{"formula": "2H-WSSe", "xc": "r2SCAN+D3(BJ)", "atomic volume [A^3/atom]": 19.2}
{"formula": "YTaO₄", "sg": "Cmmm, #65", "xc": "WC", "atomic volume [A^3/atom]": 13.1, "measured": "YTaO4 (P2/c): volume = 12.22 Å³/atom (diffraction)"}
{"formula": "cubic LuH₂", "case": "(110) biaxial strain, ε = +1.5%", "xc": "r2SCAN+D3(BJ)", "atomic volume [A^3/atom]": 10.6, "measured": "unstrained LuH2 (Fm-3m): volume = 10.62 Å³/atom (diffraction)"}
{"formula": "Fe₅Ni", "sg": "C2/m, #12", "xc": "DFT (PBEsol)", "atomic volume [A^3/atom]": 11.1}
{"formula": "Ta₃Nb₂C₅", "sg": "C2/m, #12", "xc": "PET-OMat-S (machine-learned potential)", "ΔHf [eV atom⁻¹]": -0.60}
{"formula": "Ge₃Sc₂Se₃Te₃", "sg": "C2/m, #12", "case": "at 1.5 GPa", "xc": "DFT (PBE)", "largest Te–ligand distance in the first coordination shell [Å]": 3.001, "change in cell volume [%]": -2.896}
{"formula": "In₄AlN₅", "sg": "R3̄m, #166", "case": "using the Sc₄AlN₅ cell parameters", "xc": "DFT (PBEsol)", "avg. NN distance rNN [Å]": 2.180, "average In-site bond length (6 nearest neighbors) [Å]": 2.231}
{"formula": "TaNb₃CN₃", "sg": "Pmm2, #25", "case": "uniaxial [001] strain of +1%, laterally clamped", "xc": "DFT (PBEsol)", "electronic density of states near the Fermi level (within about 0.2 eV) [states/eV per atom]": 0.379, "energy relative to the unstrained structure [meV per atom]": 1.823, "uniaxial stress (tension positive) [GPa]": 5.479}
{"formula": "WMoSeTe3", "sg": "P3m1", "case": "-1.2% biaxial strain in the (0001) plane", "xc": "rev-vdW-DF2", "atomic volume [A^3/atom]": 23.8}
{"formula": "LuScO₂Cl₂", "sg": "P4mm, #99", "xc": "optB88-vdW", "ΔHf [eV atom⁻¹]": -3.33}
{"formula": "2H-SiGe", "case": "ε_[11̄00] = +1%, uniaxial", "xc": "GFN1-xTB (tight binding)", "lowest optical-branch frequency at the BZ center (negative for an imaginary mode) [1/cm]": 62.40}
{"formula": "SnGeSSe₃", "case": "2D form", "xc": "hybrid DFT (HSE06)", "calculated energy band gap [eV]": 0.93}
{"formula": "TiO₂-B", "case": "(001) biaxial strain, ε = -1.5%", "xc": "DFT (PBEsol)", "CBM effective mass [m₀]": 1.78, "measured": "unstrained TiO2 (anatase, I41/amd): electron mass = 1 m_e (single crystal)"}
{"formula": "HfZrO₄", "case": "2D form, -1% in-plane uniaxial strain perpendicular to the shortest lattice vector", "xc": "DFT (PBEsol)", "calculated energy band gap [eV]": 4.55}
{"formula": "cubic perovskite SrNbO3", "sg": "Pm-3m", "case": "-1% biaxial strain in the (001) plane", "xc": "DFT (LDA)", "electronic density of states near the Fermi level (within about 0.2 eV) [states/eV per atom]": 0.242}
{"formula": "BaNi₂AsSb", "sg": "I4mm, #107", "xc": "MACE-MPA-0 (machine-learned potential)", "lowest optical-branch frequency at the BZ center (negative for an imaginary mode) [1/cm]": -50.59}